At the HSE06 level, Al₂In₃P₅ (No. 5) shows a computed largest spacing between adjacent energy levels near the Fermi level of 2.378 eV and a computed HOMO-LUMO gap of 2.378 eV. In experiments on Al2In3P5 (alloy, P63mc), the band gap is 2.23 eV (nanostructure, 300 K, photoluminescence).
According to rev-vdW-DF2, a neutral S antisite on the Se site (site 2 of 2) in a sheet of Zr₃S₂Se₄ (27-atom cell) has a computed largest spacing between adjacent energy levels near the Fermi level of 0.718 eV and a computed HOMO-LUMO gap of 0.718 eV.
According to r²SCAN, Sn incorporated on the Ga sublattice in GaGeO₃ (No. 162) (16.7% Sn) has a computed largest spacing between adjacent energy levels near the Fermi level of 2.306 eV and a computed HOMO-LUMO gap of 0.000 eV.
According to HISS, I incorporated on the Se sublattice in a sheet of Ga₂SeS (1 in 8) has a computed largest spacing between adjacent energy levels near the Fermi level of 1.784 eV, a computed HOMO-LUMO gap of 0.968 eV, a net μ_spin per cell of 1 μB and a max. atomic spin moment m_s of 0.130 μB.
According to HSE06, Se incorporated on the S sublattice (site 1 of 6) in In₂Na₂SiS₆ (No. 9) (1 in 24) has a computed largest spacing between adjacent energy levels near the Fermi level of 3.475 eV and a computed HOMO-LUMO gap of 3.475 eV. Experiment gives undoped In2Na2SiS6 (monoclinic, Cc) a band gap of 3.27 eV.
At the r²SCAN+D4 level, a neutral N vacancy (next to 2 Al and 2 Ga) in In2GaAl2N5 (I-4m2) (50-atom cell) shows a computed largest spacing between adjacent energy levels near the Fermi level of 1.613 eV and a computed HOMO-LUMO gap of 0.000 eV.
According to MS1, Ti incorporated on the vanadium sublattice in V₂MgO₆ (No. 12) (1 in 12) (remark: doubtful: a label or description may not fit the structure that was computed) has a computed largest spacing between adjacent energy levels near the Fermi level of 2.088 eV and a computed HOMO-LUMO gap of 0.780 eV.
According to HSE06, S incorporated on the Cl sublattice (site 2 of 3) in AgCl (No. 160) (1 in 12) (remark: doubtful: a hybrid seldom loses a moment, so this one has probably kept a false state from its start) has a computed largest spacing between adjacent energy levels near the Fermi level of 2.223 eV, a computed HOMO-LUMO gap of 0.000 eV, a net μ_spin per cell of 0.000 μB and a max. atomic spin moment m_s of 0.000 μB. As measured, undoped AgCl (Fm-3m) has a band gap of 3.3 eV (approximate).
At the B3PW91 level, Zn₅CdMg₂O₈ (No. 156) shows a computed largest spacing between adjacent energy levels near the Fermi level of 2.098 eV and a computed HOMO-LUMO gap of 2.098 eV.
At the HSE06 level, Cl incorporated on the O sublattice (3-fold site) in Na₂Te₂O₇ (No. 74) (1 in 28) shows a computed largest spacing between adjacent energy levels near the Fermi level of 1.828 eV and a computed HOMO-LUMO gap of 0.000 eV.
At the HSE06+SOC level, Se incorporated on the Br sublattice in CaNaClBr₂ (No. 63) (1 in 12) shows a computed largest spacing between adjacent energy levels near the Fermi level of 2.592 eV, a computed HOMO-LUMO gap of 2.266 eV, a net μ_spin per cell of 0.977 μB, a max. atomic spin moment m_s of 0.505 μB and a maximum absolute local orbital moment of 0.016 μB.
At the HSE06 level, a neutral O-site vacancy (next to 1 Cd, 3 Mg and 2 Zn) in ZnCdMg₂O₄ (No. 123) (32-atom cell) shows a computed largest spacing between adjacent energy levels near the Fermi level of 2.206 eV and a computed HOMO-LUMO gap of 2.206 eV.